First-principles data

ScAl3B2N6 (P3m1, #156), 8 GPa by GGA-PBE → directionally averaged hole effective mass (harmonic mean) 0.882 m_e
Rb2AgNiF6 (Fm-3m, #225) by PBE+U → largest single-site spin moment (m_max) 1.740 Bohr magnetons
CdHgSSe (R3m), at 2 GPa by GGA-PBEsol (remark: without LO-TO splitting) → highest-frequency Γ mode without LO–TO splitting 262 cm^-1
Nb2SSeTe2 (P3m1, #156) by LDA → D(E) averaged from about 0.2 eV below to about 0.2 eV above EF 1.167 states/eV per atom
magnesium arsenide (Pn-3m, #224) by HSE06@PBE → calculated band-gap energy 1.43 eV; vs expt.: Mg3As2 (cubic, Ia-3): band gap 2.6 eV
FeB-type hafnium monosilicide, (100) biaxial strain, ε = -1.2% by GGA-PBEsol → D(E) averaged from about 0.2 eV below to about 0.2 eV above EF 0.222 states/eV per atom, E_strained − E_unstrained 4.765 meV/atom, ⟨σ∥⟩ (tension positive) -3.648 GPa
PZT 50/50 (Fm-3m, #225) by WC → conduction-band effective mass 0.73 m_e
L10 NiPt (P4/mmm, #123), ferromagnetic (100) planes stacked antiferromagnetically by GGA-PBE → D(E) averaged from about 0.4 eV below to about 0.4 eV above EF 1.746 states/eV per atom, largest single-site spin moment (m_max) 0.001 Bohr magnetons; vs expt.: Ni0.5Pt0.5 (alloy, Fm-3m): ordered moment 0.28 μB (for Ni, magnetic diffuse neutron scattering)
ZrSi5C6 (P3m1, #156) by GGA-PBEsol → conduction-band effective mass 0.77 m_e
AlCuO2 (P63/mmc), on the lattice of ScCuO2 by GGA-PBEsol → calculated band-gap energy 1.21 eV
Fe6AuSn4 (R-3m, #166) by LDA → D(E) averaged from about 0.4 eV below to about 0.4 eV above EF 0.780 states/eV per atom, electron spin polarization in an energy window around EF -34.35 %, largest single-site spin moment (m_max) 2.045 Bohr magnetons
RbScTa2O6 (I-42m, #121) by MACE-MPA-0 (machine-learned potential) → heat of formation -2.67 eV per atom
Cs2CuAlBr6 (Fm-3m, #225) by r²SCAN → atomic volume 29.4 Å³ per atom
BaCaZr2O6 (P4/mmm, #123) by GGA-PBE → calculated minimum direct band gap 3.189 eV
HfZrW2Mo2 (Imm2, #44), (001) biaxial strain, ε = +2.25% by GGA-PBEsol → d_max from Zr to its first coordination shell 3.295 angstrom, perpendicular strain ε⊥ along the (001) normal -2.417 %
KLaZrNbO6 (F-43m, #216), 2.5 GPa by GGA-PBEsol → lattice constant a 8.074 angstrom, density ρ 5.782 g cm⁻³, nearest-neighbor distance averaged over all atoms 2.163 angstrom